Calculated properties

Crystal  Symmetry  System  measured  Method  Bulk modulus B_0 [GPa]
MgTaO3  #221  -  -  CHGNet 0.3.0 (machine-learned potential)  184
LiNbO3-type MgTiO3  -  -  MgTiO3 (R-3): bulk modulus 161 GPa (single crystal, high-pressure single-crystal X-ray diffraction)  MACE-MPA-0 (machine-learned potential)  155
TiRuIrAl  #99  -  -  GGA-PBEsol  239
L12 NbZn3  -  -  -  MACE-MPA-0 (machine-learned potential)  168
hexagonal CdSe  -  -  bulk modulus 55 GPa  PBEsol+D3  58
Na2Li2SSe  #160  -  -  GGA-PBE  31
HfS2  P-3m1  on the lattice of HfSe2  unstrained HfS2 (P-3m1): bulk modulus 31.9 GPa  PBE+D3(BJ)  18
cubic Cs2AgSbBr6  -  -  -  r²SCAN  26
ScTaBO  #187  -  -  MACE-MPA-0 (machine-learned potential)  241
LiCuIBr  P3m1  -  -  optB88-vdW  26
CsCl-type CdLa  -  -  -  PET-OMat-S (machine-learned potential)  42
TiNbCSi  #160  -  -  SevenNet-l3i5 (machine-learned potential)  157